With DFT (LDA), we obtain for ZnCd2HgS4 (P-42m, tetragonal) (remark: without LO-TO splitting) a maximum zone-center phonon frequency (no LO-TO splitting) of 313 1/cm.
Calculations on B3P2Sb (P-4m2, tetragonal) with PET-MAD-S 1.6 (machine-learned potential) (remark: without LO-TO splitting) yield a maximum zone-center phonon frequency (no LO-TO splitting) of 777 1/cm.
Calculations on MgZn2AsClI2 (Pm, monoclinic) with DFT-HSE06 (remark: without LO-TO splitting) yield a maximum zone-center phonon frequency (no LO-TO splitting) of 304 1/cm.
Calculations on ordered Mg0.8Cd0.2S (I-4m2, tetragonal) with PET-OMAD-S (machine-learned potential) (remark: without LO-TO splitting) yield a maximum zone-center phonon frequency (no LO-TO splitting) of 398 1/cm.
With DFT-r2SCAN, we obtain for Ba3PCl3 (Pm-3m, cubic) (remark: without LO-TO splitting) a maximum zone-center phonon frequency (no LO-TO splitting) of 170 1/cm.
With PET-OMat-S (machine-learned potential), we obtain for YHfPt4Ge2 (P-6m2, hexagonal) (remark: without LO-TO splitting) a maximum zone-center phonon frequency (no LO-TO splitting) of 191 1/cm.
Calculations on WAs2 (P6_3/mmc, hexagonal) with HSE12s (remark: without LO-TO splitting) yield a maximum zone-center phonon frequency (no LO-TO splitting) of 361 1/cm.
With DFT-r2SCAN, we obtain for Sr2ZrTiO6 (C2/m) (+1.6% biaxial strain in the (001) plane) (remark: without LO-TO splitting) a maximum zone-center phonon frequency (no LO-TO splitting) of 798 1/cm.
With SevenNet-l3i5 (machine-learned potential), we obtain for SrCu (R-3m, rhombohedral) (uniaxial strain ε = -2% along [0001]) (remark: without LO-TO splitting) a maximum zone-center phonon frequency (no LO-TO splitting) of 197 1/cm.
With PET-OMat-S+D3(BJ) (machine-learned potential), we obtain for MgVI4 (R-3m) (+1.2% uniaxial strain along [11-20]) (remark: without LO-TO splitting) a maximum zone-center phonon frequency (no LO-TO splitting) of 285 1/cm.
With MACE-MPA-0+D3(BJ) (machine-learned potential), we obtain for α-Bi2SeO5 (Aem2) (+1.6% uniaxial strain along [001], other dimensions held) (remark: without LO-TO splitting) a maximum zone-center phonon frequency (no LO-TO splitting) of 771 1/cm.
Calculations on RbLiCdS2 (P3m1) with PET-MAD-S 1.6 (machine-learned potential) (remark: without LO-TO splitting) yield a maximum zone-center phonon frequency (no LO-TO splitting) of 319 1/cm.
Calculations on LaSc3S4 (Pm-3m, cubic) ((001)-plane biaxial strain: +1.5%, cell clamped out of plane) with HSE12 (remark: without LO-TO splitting) yield a maximum zone-center phonon frequency (no LO-TO splitting) of 389 1/cm.
With DFT-r2SCAN, we obtain for ceria (CeO2) (uniaxial strain ε = +1.6% along [110]) (remark: without LO-TO splitting) a maximum zone-center phonon frequency (no LO-TO splitting) of 438 1/cm. As measured, unstrained CeO2 (cubic fluorite, Fm-3m) has a highest zone-centre phonon of 462 cm⁻¹ (powder, Raman spectroscopy).
Calculations on K2MgGeSe4 (I-42m, tetragonal) (+2.4% isotropic strain within the (110) plane) with DFT-r2SCAN (remark: without LO-TO splitting) yield a maximum zone-center phonon frequency (no LO-TO splitting) of 299 1/cm.
With PET-MAD-S 1.6 (machine-learned potential), we obtain for CaTlSbI4Br2 (C2, monoclinic) (remark: without LO-TO splitting) a maximum zone-center phonon frequency (no LO-TO splitting) of 193 1/cm.
With DFT-PBEsol, we obtain for Mg3Hf2TiIr3Al3 (Imm2, orthorhombic) (+1.5% isotropic strain within the (001) plane) (remark: without LO-TO splitting) a maximum zone-center phonon frequency (no LO-TO splitting) of 381 1/cm.
Calculations on CoNiGeSi3 (R3m, rhombohedral) (uniaxial strain ε = +1.6% along [0001]) with SevenNet-l3i5 (machine-learned potential) (remark: without LO-TO splitting) yield a maximum zone-center phonon frequency (no LO-TO splitting) of 350 1/cm.
With rVV10, we obtain for Zr2PbGeS6Se2 (Cm, monoclinic) (pressure: 6 GPa) (remark: without LO-TO splitting) a maximum zone-center phonon frequency (no LO-TO splitting) of 494 1/cm.
With DFT-HSE06, we obtain for NbVTa2 (Fm-3m, cubic) (remark: without LO-TO splitting) a maximum zone-center phonon frequency (no LO-TO splitting) of 205 1/cm.
Calculations on Ga3AlAsSb3 (Cm, monoclinic) with DFT-r2SCAN (remark: without LO-TO splitting) yield a maximum zone-center phonon frequency (no LO-TO splitting) of 331 1/cm.
Calculations on ScAg2Sb (P4/mmm, tetragonal) with PET-OMAD-S (machine-learned potential) (remark: without LO-TO splitting) yield a maximum zone-center phonon frequency (no LO-TO splitting) of 238 1/cm.
With r²SCAN+D3(BJ), we obtain for Sn2GeS2Se4 (P3m1, trigonal) (remark: without LO-TO splitting) a maximum zone-center phonon frequency (no LO-TO splitting) of 337 1/cm.
With DFT-r2SCAN, we obtain for ordered HgSe0.125Te0.875 (P-42m, tetragonal) (remark: without LO-TO splitting) a maximum zone-center phonon frequency (no LO-TO splitting) of 150 1/cm.
With DFT-HSE06, we obtain for CdZnSi2SbP3 (P1, triclinic) (pressure: 6 GPa) (remark: without LO-TO splitting) a maximum zone-center phonon frequency (no LO-TO splitting) of 528 1/cm.
With DFT-r2SCAN, we obtain for cooperite (PtS) (uniaxial strain ε = +1% along [100]) (remark: without LO-TO splitting) a maximum zone-center phonon frequency (no LO-TO splitting) of 473 1/cm.
Calculations on Pb5SSe3Te (R3m, rhombohedral) with PET-OMAD-S (machine-learned potential) (remark: without LO-TO splitting) yield a maximum zone-center phonon frequency (no LO-TO splitting) of 195 1/cm.
With DFT-r2SCAN, we obtain for Co2ZrGe2 (I4/mmm, tetragonal) (+1.6% isotropic strain within the (110) plane) (remark: without LO-TO splitting) a maximum zone-center phonon frequency (no LO-TO splitting) of 328 1/cm.
With MACE-MPA-0 (machine-learned potential), we obtain for CrCoPd2 (P4/mmm, tetragonal) (remark: without LO-TO splitting) a maximum zone-center phonon frequency (no LO-TO splitting) of 213 1/cm.
Calculations on Ba2MgF6 (I4/mmm) (+0.75% biaxial strain in the (001) plane) with DFT-PBEsol (remark: without LO-TO splitting) yield a maximum zone-center phonon frequency (no LO-TO splitting) of 543 1/cm.
With DFT-HSE06, we obtain for NaO3 (P21) (remark: doubtful: it relaxed to a cell whose proportions differ from the given one's by over 8%; without LO-TO splitting) a maximum zone-center phonon frequency (no LO-TO splitting) of 1135 1/cm.
With PET-OMat-S (machine-learned potential), we obtain for W2Ru2CN (Pm, monoclinic) (remark: without LO-TO splitting) a maximum zone-center phonon frequency (no LO-TO splitting) of 605 1/cm.